{"compound": "TaTi₃Si₄", "space_group": "Pm", "method": "PET-MAD-S 1.6 (machine-learned potential)", "bulk modulus [GPa]": 150}
{"compound": "SnSi₅C₄Ge₂", "space_group": "P3m1", "system": "ε_biax = +1.5% in the (101̄0) plane", "method": "PET-OMAD-S (machine-learned potential)", "energy relative to the unstrained structure [meV per atom]": 4.962, "mean in-plane stress σ∥ (positive = tensile) [GPa]": 3.671}
{"compound": "RuNiAl₂", "space_group": "P4/mmm", "method": "LDA", "average volume per atom [Å^3/atom]": 12.2}
{"compound": "strontium germanate", "space_group": "R32", "system": "at 5 GPa", "measured": "SrGeO3 (cubic perovskite, Pm-3m) at ambient pressure: band gap = 2.7 eV", "method": "HSE06@PBE", "calculated bandgap [eV]": 3.03}
{"compound": "Hg₅Se₂Te₃", "space_group": "I4̄m2", "method": "GGA-PBE", "softest optical mode frequency at q = 0 (negative if unstable) [cm^-1]": 14.95}
{"compound": "Ru₅Si₃", "space_group": "Pbam", "system": "ε_[001] = +2.4%, uniaxial", "method": "LDA", "average volume per atom [Å^3/atom]": 12.7}
{"compound": "NiAg₂Zn", "space_group": "P4/mmm", "method": "MACE-MPA-0 (machine-learned potential)", "bulk modulus [GPa]": 104}
{"compound": "Mn₃Pt", "space_group": "P6₃/mmc", "system": "ε_[11̄00] = +4.5%, uniaxial", "method": "r²SCAN", "N(EF) [states/eV per atom]": 0.466}
{"compound": "WMoO₆", "system": "nanosheet, biaxially strained in plane by +0.8%", "method": "GGA-PBEsol", "z_max − z_min of the atomic positions [angstrom]": 6.233}
{"compound": "KCrS2", "space_group": "R-3m", "system": "-1.2% biaxial strain in the (0001) plane", "measured": "unstrained KCrS2 (R-3m): volume = 19.99 Å³/atom (diffraction)", "method": "r²SCAN", "average volume per atom [Å^3/atom]": 20.1}
{"compound": "NiCu", "space_group": "Pm3̄m", "method": "GGA-PBEsol", "net spin moment [μB per atom]": 0.09}
{"compound": "lead zirconate", "space_group": "P4mm", "method": "GGA-PBEsol", "remark": "without LO-TO splitting", "ω_max(Γ) [cm^-1]": 554}
{"compound": "HfSi₂N₄", "space_group": "Imma", "method": "GFN1-xTB (tight binding)", "hole conductivity effective mass (directional harmonic mean) [m_e]": 0.890}
{"compound": "VMoS5", "space_group": "I4mm", "method": "GGA-PBEsol", "average volume per atom [Å^3/atom]": 29.5}
{"compound": "Co₅Ag₆Au", "space_group": "P3m1", "method": "GGA-PBE", "E_form [eV atom⁻¹]": 0.25}
{"compound": "Co3Pd4Ni3", "space_group": "Cm", "system": "-2.4% uniaxial strain along [100]", "method": "EAM (force field)", "average volume per atom [Å^3/atom]": 12.7}